{"compound": "CrIr3", "space_group": "Pm-3m", "method": "GGA-PBEsol", "average volume per atom [Å3/atom]": 13.5}
{"compound": "BiIn2CuPd", "space_group": "P3m1, trigonal", "method": "r²SCAN", "formation energy [eV atom⁻¹]": -0.12}
{"compound": "GaPtMg", "space_group": "P6_3/mmc, hexagonal", "method": "BEEF-vdW", "average volume per atom [Å3/atom]": 16.9}
{"compound": "Pb2AgMgLa4", "space_group": "P4/mmm, tetragonal", "system": "1/1 superlattice", "method": "GGA-PBEsol", "bulk modulus K [GPa]": 52}
{"compound": "Zr8Rh2CuAg", "space_group": "Pmma", "system": "2 + 2 superlattice", "method": "LDA", "electronic density of states near the Fermi level (within about 0.4 eV) [states/eV per atom]": 0.690}
{"compound": "hcp Ni", "space_group": "P63/mmc", "lab value": "Ni (Fm-3m): ordered moment 0.6 μB (for Ni, reduced to saturation at 0 K)", "method": "SOGGA", "electronic density of states near the Fermi level (within about 0.4 eV) [states/eV per atom]": 1.637, "spin polarisation of the electronic states near the Fermi level [%]": -71.06, "maximum atom-resolved spin moment [Bohr magnetons]": 0.649}
{"compound": "NbTaBa2O6", "space_group": "P4/mmm, tetragonal", "system": "1/1 superlattice", "method": "r²SCAN", "volumetric mass density [g/cm3]": 7.764, "average nearest-neighbor distance [angstrom]": 2.206, "lattice parameter a [angstrom]": 5.800, "length of lattice vector c [angstrom]": 4.098, "Nb–neighbour distance averaged over the 6 closest atoms [angstrom]": 2.068, "Ta–neighbour distance averaged over the 6 closest atoms [angstrom]": 2.032}
{"compound": "Pt2IrMn", "space_group": "P4/mmm, tetragonal", "method": "PET-OMat-S (machine-learned potential)", "remark": "not the ground state", "average volume per atom [Å3/atom]": 14.7}
{"compound": "BiFe2Sr2AsN", "space_group": "Cm, monoclinic", "system": "1/1 superlattice", "method": "GGA-PBEsol", "remark": "not the ground state; doubtful", "volumetric mass density [g/cm3]": 7.043, "average nearest-neighbor distance [angstrom]": 2.228, "lattice parameter a [angstrom]": 11.32, "b lattice parameter [angstrom]": 4.046, "length of lattice vector c [angstrom]": 7.320, "β angle of the conventional unit cell [°]": 124.6}
{"compound": "Co3PtZr2Si2Ge2", "space_group": "Pmm2, orthorhombic", "system": "1/1 superlattice", "method": "HSE06", "electronic density of states near the Fermi level (within about 0.4 eV) [states/eV per atom]": 0.309}
{"compound": "Zn4RhCoMn2", "space_group": "P4/mmm, tetragonal", "system": "2/2 superlattice", "method": "HSE06", "electronic density of states near the Fermi level (within about 0.4 eV) [states/eV per atom]": 0.282, "spin polarisation of the electronic states near the Fermi level [%]": -30.27, "maximum atom-resolved spin moment [Bohr magnetons]": 4.235}
{"compound": "NiMnZr8", "space_group": "C2/m, monoclinic", "system": "1/1 superlattice", "method": "MACE-MPA-0 (machine-learned potential)", "formation energy [eV atom⁻¹]": -0.08}
{"compound": "Ga2Y", "space_group": "C2/m, monoclinic", "method": "r²SCAN", "volumetric mass density [g/cm3]": 5.900, "average nearest-neighbor distance [angstrom]": 2.683, "lattice parameter a [angstrom]": 10.83, "b lattice parameter [angstrom]": 4.232, "length of lattice vector c [angstrom]": 6.015, "β angle of the conventional unit cell [°]": 111.2}
{"compound": "Y4Zn2MgAl", "space_group": "P4/mmm", "system": "2 + 2 superlattice", "method": "GGA-PBEsol", "formation energy [eV atom⁻¹]": -0.32}
{"compound": "Al2AgCuO4", "space_group": "R-3m, rhombohedral", "system": "2/2 superlattice", "method": "MACE-MPA-0 (machine-learned potential)", "average volume per atom [Å3/atom]": 10.9}
{"compound": "Pd3Pt3Cu4", "space_group": "P2/m", "system": "1 + 1 superlattice", "method": "HSE06", "average volume per atom [Å3/atom]": 13.9}